ThGa2 (P6/mmm): theory against experiment

Volume: calculated: LDA 21.11 Å³/atom; PBEsol 21.55 Å³/atom; PET-OMat-S (machine-learned potential) 22.38 Å³/atom; PBE 22.41 Å³/atom; r²SCAN+rVV10 21.95 Å³/atom; r2SCAN 22.19 Å³/atom | expt.: 22.17 Å³/atom (diffraction)
Lattice constant a: calculated: r2SCAN 4.236 Å; PBEsol 4.22 Å | expt.: 4.249 Å (diffraction)
Lattice constant c: calculated: r2SCAN 4.286 Å; PBEsol 4.192 Å | expt.: 4.253 Å (diffraction)